According to PBE+D3(BJ), a 2D sheet of orthorhombic tin monoxide (SnO) (No. 31) (layer count 1) has an average nearest-neighbor distance of 2.154 Å, an out-of-plane distance between the outermost atoms of 2.685 Å and a lattice constant a of 3.392 Å.

According to WC, NbSSe (R3m) has an average DOS within approximately ±0.2 eV of the Fermi level of 0.886 states/eV per atom and a mean magnitude of the group velocity on the Fermi surface of 2.327 10⁵ m/s.

According to PET-MAD-S 1.6 (machine-learned potential), wurtzite gallium nitride (No. 186) has a formation energy of -0.68 eV per atom. Experimentally, GaN (P63mc) has a formation enthalpy of -160 kJ/mol.

According to PBEsol, a Sb substitutional on Zn (site 1 of 3) in monoclinic CdZn3Se3Te (No. 8) (dopant: Sb, 8.33%) (remark: doubtful) has a net spin magnetic moment per cell of 0.407 μB and a maximum site-projected spin moment of 0.094 μB.

According to r2SCAN+rVV10, Se (P3121) has a cell volume per atom of 26.9 Å3/atom. In experiments on Se (P3121), the volume is 27.10 Å³/atom (diffraction).

According to rigid-ion Morse (force field), rhombohedral scandium aluminate (ScAlO3) (No. 161) (remark: without LO-TO splitting) has a top zone-centre optical mode of 826 cm^-1.

According to PBE, a (11-20)-oriented surface of hexagonal TaNbN2 (No. 187) (5.9 Å slab) has a surface energy γ of 2.90 J m-2.

At the PBEsol level, the (11-20) surface of GeSiC (P3m1) (9.9 Å film) shows a WF of 4.46 eV.

At the r2SCAN level, the (11-20) surface of PtPdNi2Si2 (P3m1) (7.7 Å film) (remark: doubtful: it includes the strain energy of another functional's geometry) shows a surface energy γ of 1.51 J m-2.

At the PBE+D3(BJ) level, orthorhombic Cu2WP2Cl2 (No. 42) shows a formation energy of -0.05 eV per atom.

At the PET-MAD-S 1.6 (machine-learned potential) level, TiWN (P3m1) shows a cell volume per atom of 12.0 Å3/atom.

At the r2SCAN level, the (010) surface of Ga3PAs2 (Imm2) (18.0 Å film) (remark: doubtful: it includes the strain energy of another functional's geometry) shows a surface energy γ of 0.72 J m-2.

According to PBE, rhombohedral lithium hexafluoroarsenate (LiAsF6) (No. 148) has a lattice constant a of 5.201 Å and a c of 13.28 Å. As measured, LiAsF6 (R-3) has a = 5.016, c = 13.028 Å (powder XRD).

At the PBE level, monoclinic TiAl4 (No. 12) shows a minimum interatomic distance of 2.658 Å.

According to r2SCAN+rVV10, a Zn substitutional on In in trigonal InGaSb2 (No. 156) (site fraction 1/9) has a substitution energy of 0.29 eV.

At the LDA level, monoclinic potassium tetrachloroferrate(III) (KFeCl4) (No. 14) shows a calculated widest DOS gap near the Fermi level E_F of 1.031 eV and a calculated energy separation between the highest filled and lowest empty states of 1.031 eV.

At the rVV10 level, a neutral Cu interstitial defect in monoclinic WSeTe (No. 8) (24-atom simulation cell) shows a maximum displacement of a host atom from its unrelaxed position of 0.275 Å.

At the PBEsol level, a (11-20)-oriented surface of rhombohedral InGa2Al2As5 (No. 160) (8.2 Å slab) shows a calculated direct band gap of 1.223 eV.

According to LDA, wurtzite magnesium telluride has a calculated band gap of 2.27 eV. In experiments on it, the band gap is 3.49 eV (β, wurtzite, direct).

At the optB88-vdW level, the neutral Te vacancy (site 1 of 3) in trigonal WMoSeTe3 (No. 156) (24-atom simulation cell) shows a calculated energy separation between the highest filled and lowest empty states of 0.165 eV.

At the LDA level, the neutral N vacancy in tetragonal GeSi2N4 (No. 122) (28 atoms per supercell, pure elements as reference) (remark: doubtful: it includes the strain energy of another functional's geometry) shows an E_f of 4.97 eV.

According to WC, rhombohedral Zn2Ti3O8 (No. 166) has a calculated band gap of 1.76 eV.

At the r2SCAN level, orthorhombic Ti3VSi2Ge2 (No. 47) shows a lattice constant a of 3.579 Å, a lattice constant b of 4.440 Å and a c of 7.459 Å.

At the PBEsol level, the (11-20) surface of θ-TaN (P-6m2) (10.2 Å film) shows an average nearest-neighbor distance of 2.155 Å, a slab thickness between the outermost nuclei of 8.600 Å and a minimum interatomic distance of 2.051 Å.

At the PBE+D3(BJ) level, a 2D sheet of α-titanium trichloride (2-layer) shows a calculated band gap of 0.00 eV.

At the PBEsol level, a (100)-oriented surface of tetragonal HfNi2Si2 (No. 139) (7.4 Å slab) shows an average DOS within approximately ±0.2 eV of the Fermi level of 0.821 states/eV per atom.

According to optB88-vdW, tetragonal lithium tetrachlorozincate (Li2ZnCl4) (No. 141) has a calculated widest DOS gap near the Fermi level E_F of 4.280 eV and a calculated energy separation between the highest filled and lowest empty states of 4.280 eV.

At the LDA level, a 2D sheet of monoclinic CdFeBr4 (No. 12) (2-layer) shows a total magnetic moment per atom of 0.67 μB per atom.

At the LDA level, monoclinic Sc3AlInN5 (No. 10) (remark: doubtful) shows a m_e* of 0.49 m₀.

At the r2SCAN+D3(BJ) level, neutral antisite Sb on the S sublattice (6-fold site) in a sheet of Sb4S3Te3 (20 atoms per supercell, pure elements as reference) (remark: doubtful: it includes the strain energy of another functional's geometry) shows an E_f of 1.46 eV.

According to PBEsol, triclinic ScGaAl6N8 (No. 1) has a m_e* of 0.30 m₀.

According to PBEsol, a (100)-oriented surface of rutile vanadium dioxide (6.8 Å slab) has a WF of 5.68 eV. In experiments on VO2 (P21/c), the work function is 4.81 eV.